With PET-MAD-S 1.6 (machine-learned potential), we obtain for CNZr2 (Pnnm) a V/N of 12.6 A^3/atom. Calculations on Ba2TiTaO6 (P4/mmm) (+2.4% uniaxial strain along [001]) with GGA-PBEsol yield a V/N of 13.3 A^3/atom. With GGA-PBE, we obtain for CuZrH6 (R-3m) a V/N of 6.6 A^3/atom. With MACE-MPA-0 (machine-learned potential), we obtain for GeSb2Se4 (I-4m2) a V/N of 26.5 A^3/atom. With RPBE, we obtain for PtPdNi2Si4 (Pm) (+1.5% uniaxial strain along [010]) a V/N of 14.1 A^3/atom. Calculations on AsInPSb (Pmm2) (biaxial ε∥ = -1.5%, (010) plane) with GGA-PBEsol yield a V/N of 21.9 A^3/atom. With r²SCAN, we obtain for Rh (Fm-3m) a V/N of 13.8 A^3/atom. In experiments on Rh (Fm-3m), the volume is 13.75 Å³/atom (diffraction). With GGA-PBE, we obtain for TiCoSi (P-62m) (-1.2% biaxial strain in the (11-20) plane) a V/N of 12.8 A^3/atom. With PET-OMAD-S (machine-learned potential), we obtain for Ag12AuIn3 (Pmmm) (-0.8% strain applied along the [010] axis) a V/N of 17.4 A^3/atom. With LDA, we obtain for MgZn3SSe3 (Pm) (-2% biaxial strain in the (001) plane) a V/N of 21.4 A^3/atom. Calculations on CoGe2Ni3Si2 (Pm) (biaxial ε∥ = -0.8%, (010) plane) with GGA-PBE yield a V/N of 12.8 A^3/atom. Calculations on Mg3SeTe2 (P3m1) with PET-OMAD-S (machine-learned potential) yield a V/N of 30.8 A^3/atom. With GFN1-xTB (tight binding), we obtain for SnGeSi10 (Cm) a V/N of 22.8 A^3/atom. Calculations on Se2Si (P-3m1) with LDA yield a V/N of 20.5 A^3/atom. In the lab, Se2Si (Ibam) shows a volume of 28.28 Å³/atom (diffraction). Calculations on AlGaInP3 (Cm) with GFN1-xTB (tight binding) yield a V/N of 23.1 A^3/atom. With GGA-PBEsol, we obtain for CdMg2Se8Zn5 (R3m) a V/N of 24.5 A^3/atom. With GGA-PBE, we obtain for Al8Co2Fe3 (I-43m) a V/N of 13.1 A^3/atom. Calculations on C (R-3m) with GFN1-xTB (tight binding) yield a V/N of 8.6 A^3/atom. When C (Fd-3m) is measured, the volume is 5.67 Å³/atom (diffraction). With r²SCAN, we obtain for Ba2SrTi3O9 (Pmm2) a V/N of 12.6 A^3/atom. Calculations on Nb3Se2Te6W (P3m1) with rVV10 yield a V/N of 26.5 A^3/atom. Calculations on Au3Cd (Pm-3m) (under 12 GPa) with GGA-PBE yield a V/N of 17.2 A^3/atom. Measurements on Au3Cd (P4/mmm) at ambient pressure find a volume of 17.46 Å³/atom (diffraction). With GGA-PBE, we obtain for MnPbTe2 (C2/m) a V/N of 29.5 A^3/atom. Calculations on FeSn2 (Fmmm) (-2% strain applied along the [001] axis) with GGA-PBE yield a V/N of 18.9 A^3/atom. Experimentally, unstrained FeSn2 (I4/mcm) has a volume of 18.97 Å³/atom (diffraction). With GGA-PBEsol, we obtain for AsGaInSb (Pmm2) (-1.5% strain applied along the [010] axis) a V/N of 28.2 A^3/atom. With PW91, we obtain for GeO8SiZr2 (I-4) (+1.2% strain applied along the [110] axis) a V/N of 10.5 A^3/atom. With PET-OMat-S+D3(BJ) (machine-learned potential), we obtain for AgNaSe (Pnma) (under 8 GPa) a V/N of 18.1 A^3/atom. With GGA-PBE, we obtain for Co2Ir (I4/mmm) (remark: not the ground state) a V/N of 12.2 A^3/atom. With GGA-PBE, we obtain for zincblende BaS a V/N of 43.9 A^3/atom. When BaS (Fm-3m) is measured, the volume is 32.58 Å³/atom (diffraction). Calculations on Ge2NaO6Y (P4/mmm) with GGA-PBEsol yield a V/N of 10.5 A^3/atom. Calculations on wurtzite CSi with r²SCAN yield a V/N of 10.3 A^3/atom. Measurements on CSi (P63mc) find a volume of 10.34 Å³/atom (diffraction). Calculations on Si3CSn2 (P3m1) (at 2 GPa) with GGA-PBE yield a V/N of 21.3 A^3/atom. Calculations on A15 V3Ir (Pm-3n) with GGA-PBE yield a V/N of 13.7 A^3/atom. Experimentally, it has a volume of 13.70 Å³/atom (diffraction).